Calculated properties

r2SCAN predicts that Sc$_4$S$_2$SeTe$_3$ [Imm2] has an atomic volume of 25 Å³/atom.
rev-vdW-DF2 gives PdB2F8 [C2/m] a c-axis length of 4.791 Å, a crystallographic density D$_x$ of 3.294 g/cm^3, a mean nearest-neighbour (NN) spacing of 1.463 Å and an angle β between the conventional lattice vectors a and c of 107.8 °.
r2SCAN gives In$_8$P$_3$Sb$_5$ [Cm] (Cm configuration, 46% heteroatomic pairs) a heat of formation of -0.2 eV atom⁻¹.
GW (G0W0@HSE06) predicts that MgCdZnSe3 [P63mc] (at 6 GPa) has an absorption edge at α = 10 μm⁻¹ of 4.281 eV, a reflectance at 589 nm of 16.13 %, a real refractive index (589 nm) of 2.343, a k (589 nm) of 0.000, a real refractive index (193 nm) of 2.917 and a k (193 nm) of 1.448.
optB88-vdW gives C$_6$H$_6$IP [P2$_1$/m] a directional harmonic mean hole mass ⟨1/m$_h$*⟩⁻¹ of 3.061 m_0.
AM05 gives Bi$_2$Ca$_4$SrO$_2$ [Pmm2] an atomic volume of 25 Å³/atom.
PBEsol predicts that Y$_2$Si$_2$O$_7$ [P2$_1$/m] ([001]–[010] shear strain: +2.25%) has a directional harmonic mean hole mass ⟨1/m$_h$*⟩⁻¹ of 4.268 m_0, an energy relative to the unstrained structure of 1.599 meV/atom and a shearing stress (τ) of 1.782 GPa.
MACE-MPA-0 (machine-learned potential) predicts that CrMo$_8$ [I4/mmm] has a shear modulus (VRH average) of 110.2 GPa, an E$_{Hill}$ of 294.5 GPa, an elastic constant C$_{11}$ of 509.4 GPa, an elastic constant C$_{12}$ of 200.3 GPa, an elastic constant C$_{13}$ of 195.5 GPa and an elastic constant C$_{33}$ of 501.6 GPa.
r2SCAN gives CdZnMg$_2$SeTe$_3$ [Pm] an atomic volume of 31 Å³/atom.
M11 gives Ba$_2$Ge$_2$AsP$_3$ [C2] (-0.8% [001] uniaxial strain) a computed E$_g$^dir of 5.210 eV.
RS-DDH predicts that KAgC2N2 [R-3m] has an absorption edge at α = 10 μm⁻¹ of 6.593 eV, a reflectance at 589 nm of 4.281 %, a real refractive index (589 nm) of 1.522, a k (589 nm) of 0.000, a real refractive index (193 nm) of 1.938 and a k (193 nm) of 0.006. In the lab, KAgC2N2 (P-31c) shows a refractive index of 1.63 (at 589 nm, along c, 298 K).
RPA@r2SCAN gives Al$_2$ZnGeO$_6$ [P$\bar{3}$m1] a heat of formation of -2.4 eV atom⁻¹.
WC predicts that reidite (ZrSiO$_4$) [I4$_1$/a] has a computed band gap of 4.1 eV. Measurements on ZrSiO4 (phase not stated) find a band gap of 6.5 eV.
r2SCAN predicts that Cu$_4$Sc$_3$Si$_4$ [Immm] has a computed band gap of 0.0 eV.
r2SCAN gives Ni$_3$PdTi$_2$HfP$_4$ [Pm] (at p = 2 GPa) a maximum first-shell bond length around nickel of 2.876 Å and a relative volume change of -1.147 %.
SevenNet-0 (machine-learned potential) gives Ca2Ni6SnC [R-3m] (-2.4% biaxial strain in the (0001) plane) an energy relative to the unstrained structure of 7.195 meV/atom and a direction-averaged in-plane stress σ$_{ip}$ (positive for tension) of -3.195 GPa.
N12 predicts that wurtzstannite CdCu$_2$GeS$_4$ (-1% isotropic strain within the (010) plane) has a computed E$_g$^dir of 0.835 eV. When unstrained CdCu2GeS4 (orthorhombic, Pmn21) is measured, the band gap is 2.05 eV.
r2SCAN gives rock-salt SnTe [Fm$\bar{3}$m] (-1.6% [001] uniaxial strain) a crystallographic density D$_x$ of 6.410 g/cm^3, a mean nearest-neighbour (NN) spacing of 3.137 Å, a minimum first-shell coordination distance d$_{min}$ of Te of 3.137 Å, a maximum first-shell bond length around tellurium of 3.189 Å and an average lateral strain of 0.041 %. Experimentally, unstrained SnTe (β, cubic, Fm-3m) has a density of 6.445 g/cm³.
r2SCAN predicts that rock-salt KBr [Fm-3m] (-1.5% uniaxial strain along [111]) has an energy relative to the unstrained structure of 0.393 meV/atom and a tension-positive uniaxial stress of -0.211 GPa.
HSE06 gives Bi$_4$PbSnBe$_2$ [I$\bar{4}$] (remark: doubtful: it includes the strain energy of another functional's geometry) a heat of formation of 0.2 eV atom⁻¹.
LDA predicts that PbSrSSe [R3m] has a compression modulus of 57 GPa.
HSE06 gives YAlO3 [Pnma] (-0.5% biaxial strain in the (001) plane) an atomic volume of 10 Å³/atom. Experiment gives unstrained YAlO3 (P63/mmc) a volume of 12.34 Å³/atom (diffraction).
PET-OMat-S (machine-learned potential) predicts that Ir$_2$LaGeSi [I4mm] has a compression modulus of 134 GPa.
HLE16 gives Lu$_5$N$_3$O$_3$ [Pmm2] (remark: doubtful) a directional harmonic mean hole mass ⟨1/m$_h$*⟩⁻¹ of 1.638 m_0.